Simulation summary

HgSO4 (space group Pmn21) | SCAN | E_f -1.13 eV per atom; vs measured: formation enthalpy -707.5 kJ/mol (298 K)
B3Cd4O10Y (space group No. 8) | RPBE | E_f -1.89 eV per atom
rock-salt hafnium(IV) carbide (space group No. 225) | MACE-MPA-0 (a learned potential that was trained on PBE), at its own relaxed structure and not DFT's | E_f -0.96 eV per atom; vs measured: formation enthalpy -230.3 kJ/mol, or -1.193 eV/atom (B1, 298 K)
lorándite AsS2Tl | BEEF-vdW | E_f -0.32 eV per atom
orthorhombic praseodymium scandium oxide | r2SCANh | E_f -3.80 eV per atom
rhombohedral lanthanum aluminium oxide | r2SCAN+rVV10 | E_f -3.69 eV per atom; vs measured: formation enthalpy -3588 kJ/mol for La2Al2O6 (298 K)
dipotassium monosulfide (K2S) (space group No. 225) | DFT-HSE06 | E_f -1.15 eV per atom; vs measured: formation enthalpy -380.6 kJ/mol (powder, 298.15 K, National Bureau of Standards selected value from evaluated thermochemical measurements)
rhombohedral tetraboron carbide (space group No. 166) | DFT-PBE | E_f -0.03 eV per atom; vs measured: formation enthalpy -72 kJ/mol, or -0.149 eV/atom (rhombohedral, 298 K)
Pb2O3 (space group P21/c) | MS2 | E_f -0.96 eV per atom; vs measured: formation enthalpy -491.7 kJ/mol (298 K)
rock-salt potassium bromide (space group No. 225) | rVV10 | E_f -1.80 eV per atom; vs measured: formation enthalpy -93.7 kcal/mol, or -2.03 eV/atom (NaCl type, 298 K)
Ba5In4Te4S7 (space group Imm2) | r2SCAN+rVV10, corrected for spin-orbit coupling | E_f -1.57 eV per atom
rock-salt VO (space group Fm-3m) | revPBE+D3 | E_f -1.61 eV per atom; vs measured: formation enthalpy -440 kJ/mol (298 K)